DFT results

| crystal | symmetry | system | measured | method | remark | result |
|---|---|---|---|---|---|---|
| magnesium iodide (MgI2) | - | Cl_I in a sheet, 1-in-24 replacement | - | DFT-PBE | - | ionization potential 6.46 eV |
| scandium aluminum indium oxide (ScAlIn2O6) | R3 | - | - | DFT-PBEsol | - | m_e* 0.30 m_e |
| potassium palladium bromide (K2PdBr4) | P4/mmm | Se_Br, 1-in-16 replacement | undoped K2PdBr4 (P4/mmm): optical gap = 1.82 eV (single crystal, 8 K, optical absorption) | HSEsol | doubtful | computed largest eigenvalue gap in the neighborhood of the Fermi level 1.257 eV |
| Si3Ge | Cc | - | - | GFN1-xTB (tight binding) | - | volume per atom 20.8 A^3/atom |
| hexagonal Na3Sb | P63/mmc | Bi_Sb, 1-in-6 replacement | - | DFT-r2SCAN | - | lattice parameter a 5.343 Å; c lattice constant 9.505 Å; ⟨d_NN⟩ (dopant site, 11-fold coordination) 3.330 Å; lattice volume change on a per-atom basis 0.595 % |
| gallium aluminum arsenide (Ga5Al2As7) | Cm | Zn_Ga (site 2 of 5), 1-in-15 replacement | - | DFT-PBEsol | - | computed largest eigenvalue gap in the neighborhood of the Fermi level 0.504 eV; computed energy gap between occupied and unoccupied states 0.000 eV |
| tungsten cobalt boride (W2CoB2) | Immm | (100) face, film thickness 7.9 Å | - | DFT-PBEsol | - | mean NN distance 2.054 Å; slab thickness between the outermost nuclei 6.322 Å; shortest nearest-neighbor distance 1.639 Å |
| Bi1 Sb1 Se1 Te2 | R3m | P_Se, 1-in-7 replacement | - | PBE+D3(BJ) | - | lattice parameter a 4.223 Å; c lattice constant 29.61 Å; ⟨d_NN⟩ (dopant site, 6-fold coordination) 2.911 Å; lattice volume change on a per-atom basis -1.211 % |
| iridium palladium germanide (IrPdGe) | P4/nmm | Pb_Ge, 1-in-8 replacement | - | rVV10 | - | near-Fermi-level density of states (DOS, window half-width ≈ 0.4 eV) 0.678 states/eV per atom |
| Mg-Ag compound MgAg2 | Immm | (001) face, film thickness 4.4 Å | - | DFT-PBE | - | near-Fermi-level density of states (DOS, window half-width ≈ 0.2 eV) 0.350 states/eV per atom |
| Ca-La compound CaLa | Pm-3m | - | - | DFT-PBEsol | - | lattice parameter a 4.218 Å; mass per unit volume 3.960 g/cc; mean NN distance 3.653 Å; mean separation ⟨d⟩ between lanthanum and its 8 closest neighbors 3.653 Å |
| Cd2 Mg1 S3 Te1 Zn1 | Pm | S_i⁰, cell size N_atoms = 32 | - | DFT-r2SCAN | - | maximum atomic displacement in the host lattice 0.924 Å |
| tantalum niobium vanadium carbide (TaNb2VC3) | R3m | - | - | DFT-r2SCAN | - | near-Fermi-level density of states (DOS, window half-width ≈ 0.4 eV) 0.396 states/eV per atom |
| Ti-Mo compound TiMo | Cmme | - | - | DFT-PBEsol | - | near-Fermi-level density of states (DOS, window half-width ≈ 0.2 eV) 1.356 states/eV per atom |
| Nb-W-Mo compound NbWMo | Fmm2 | (010) face, film thickness 6.8 Å | - | DFT-PBEsol | - | γ_surf 3.17 J/m2 |
| Ag-Cu-Sn compound AgCu2Sn | P21/m | (010) face, film thickness 4.3 Å | - | DFT (LDA) | - | workfunction 4.80 eV |